First-principles data

At the r²SCAN+rVV10 level, the (001) surface of VO(PO4) in P4/n shows a semilocal ionisation energy of 7.95 eV and a semilocal electron affinity of 6.11 eV.
According to r²SCAN+rVV10, RbBeAs in P63/mmc has a density of 3.89 g/cm³ and a cohesive energy of 3.09 eV/atom.
According to DFT-PBE, BaNiSn₃ in No. 107 has a net moment of 0.0 μB/atom.
According to PBEsol, Si: silicon with 1 O and 3 H added, in charge state −1, structure a3d898 has an energy from the start of -0.20 eV.
At the HSE (32% exact exchange) with Kumagai-Oba charge correction level, C-doped Al₃₃Ga₁₃B₂N₄₈ under −2% strain shows a (+/−) depth of 1.03 eV and an optical ionisation energy of 2.65 eV.
At the DFT-r2SCAN level, BO₃Sc in No. 15 shows an energy of formation of -3.2 eV/atom.
At the DFT-r2SCAN level, reidite (ZrSiO4) in I41/a shows a hole self-trapping energy of 0.44 eV and a depth of the self-trapped hole's level of 1.43 eV.
At the DFT-r2SCAN level, La2CuO4 in Cmce shows a volume of 14 Å³/atom. Measurements on it find a volume of 13.63 Å³/atom (diffraction).
At the DFT-HSE06 level, ClO₂PbSb in No. 107 shows a calculated least direct gap of 3.00 eV.
At the r²SCAN+rVV10 level, BiRhTe in No. 7 shows a density of 10.04 g/cm³, an energy above competing phases of 74 meV/atom, a cohesive energy of 3.99 eV/atom and a states at Fermi level of 0.36 per eV per atom. In experiments on BiRhTe (pyrite type), the density is 10.61 g/cm³ (298 K, X-ray density).
At the DFT-PBE level, the (103) surface of CuZnTe2 in I-42d shows a surface energy of 0.3 J/m2.
According to r²SCAN+D4, a (100)-oriented surface of Br₂Mo₃S₆ in No. 38 has a surface energy of 0.1 J/m2.